Simulation summary

Formula & Symmetry & System & Theory & Remark & Ionization potential (IP) [eV] & experimental value \\
\hline
SnSeS & - & (110) film, about 8 Å thick ({100} on the underlying cubic axes), with Te for the outermost S & GGA-PBEsol & - & 5.4 & - \\
orthorhombic GeSiO$_{4}$ & C222$_{1}$ & (110)-oriented surface, 10.2 Å film & PBE+D3 & doubtful: a label or description may not fit the structure that was computed & 8.3 & - \\
WTeSe & - & isolated sheet & GGA-PBE & doubtful & 4.7 & - \\
Ga3P2Sb & P3m1 & (11-20) surface, 6.0 Å film & LDA & - & 5.3 & - \\
α-copper indium selenide & - & (110)-oriented surface, 6.2 Å film & GGA-PBEsol & - & 5.2 & CuInSe2 (I-42d): ionisation energy 5.65 eV (single crystal, (011) face, photoelectron spectroscopy) \\
cubic dilithium oxide (Li$_{2}$O) & Fm$\bar{3}$m & (111)-oriented surface, 7.9 Å film & PBE+D3(BJ) & - & 3.9 & - \\
rhombohedral InGaSe$_{2}$ & R3m & isolated sheet, 4 layers & HSE06@PBE & doubtful & 5.9 & - \\
GeSiCSn & P3m1 & (11-20) surface, 3.7 Å film & r²SCAN & - & 5.0 & - \\
trigonal ScGaN$_{2}$ & P3m1 & (11$\bar{2}$0)-oriented surface, 8.4 Å film & LAK & - & 4.5 & - \\
antifluorite dimagnesium stannide & Fm$\bar{3}$m & (111)-oriented surface, 15.7 Å film & r2SCAN+rVV10 & - & 3.5 & - \\
rhombohedral Zn$_{2}$PI & R3m & isolated sheet, 2 layers & PBE+D3 & doubtful & 4.4 & - \\
monoclinic WMoO$_{4}$ & Cm & isolated sheet, 2 layers & PBE+D3(BJ) & - & 6.3 & - \\